Calculated properties

| crystal | symmetry | case | measured | theory | atomic volume [Å³/atom] |
|---|---|---|---|---|---|
| Sr2Pt3ZnSb4 | #115 | - | - | r2SCAN | 24 |
| OsIn3 | #136 | - | - | HSE06 | 23 |
| In5Ga3P4As4 | #160 | - | - | r2SCAN | 25 |
| HfRu2Cu | #123 | - | - | mBEEF | 14 |
| platinum | #166 | - | Pt (Fm-3m): volume 15.09 Å³/atom (diffraction) | HSE06 | 15 |
| La2TaNbN4O2 | #6 | - | - | r2SCAN | 13 |
| RuPt3 | Pm-3m | - | - | PBEsol | 15 |
| MoPt7 | #187 | - | - | HISS | 15 |
| Cs2SiH6 | #225 | -1% uniaxial strain along [001] | - | r2SCAN | 17 |
| WTiSi2C4 | #156 | P3m1 order with 10% unlike pairs | - | PET-OMAD-S (machine-learned potential) | 12 |
| SrCaPb2Te4 | #74 | Imma order with 46% unlike pairs | - | PET-OMat-S (machine-learned potential) | 36 |
| Ag6AsPS6 | #146 | at 1 GPa | - | r²SCAN+D3(BJ) | 20 |
| K5AuCl4 | #12 | - | - | PET-OMAD-S+D3(BJ) (machine-learned potential) | 30 |
| Cr4Fe2AlGa | Pmmn | - | - | r2SCAN | 11 |
| 2H-TaS2 | P63/mmc | - | volume 19.18 Å³/atom (diffraction) | rVV10 | 20 |
| FeRh2Al3 | #123 | - | - | r2SCAN | 13 |
| CaLaPt2Ni6B2 | #191 | - | - | PET-OMat-S (machine-learned potential) | 14 |
| YCr2AlO6 | #146 | - | - | HSE06 | 10 |
| Nb10FeCo | #139 | - | - | r2SCAN | 17 |
| SnSi3O8 | #71 | -1.5% uniaxial strain along [100] | - | rigid-ion Morse (force field) | 9 |
| Sc2GeTe | #156 | P3m1 order with 38% unlike pairs | - | PBEsol | 23 |
| MgTi3C | Pm-3m | - | - | PET-MAD-S 1.6 (machine-learned potential) | 15 |
| Ca2Ir2Al | #71 | +0.75% uniaxial strain along [001] | - | PBEsol | 20 |
| Ag2CaSnO4 | P2/m | - | - | r2SCAN | 14 |
| Rb3TcO4 | I-42m | -2% uniaxial strain along [100] | - | PBEsol | 21 |
| A15 V3Pd | Pm-3n | - | volume 13.96 Å³/atom (diffraction) | r2SCAN | 14 |
| BiSb3S3Te3 | #44 | at 6 GPa | - | r2SCAN | 25 |
| C10H18Br2N4S2Sn | P-1 | at 0.5 GPa | C10H18Br2N4S2Sn (P-1) at ambient pressure: volume 11.75 Å³/atom (293 K, diffraction) | rVV10 | 11 |
| Ti2S | P63/mmc | - | Ti2S (Pnnm): volume 14.72 Å³/atom (diffraction) | HSE06 | 16 |
| Al3GaBP5 | #8 | -1% uniaxial strain along [001] | - | PET-OMat-S+D3(BJ) (machine-learned potential) | 18 |
| stannite Cu2CdSnS4 | I-42m | - | - | vdW-DF-cx | 21 |
| Al5Ni4 | #139 | - | - | MEAM (force field) | 13 |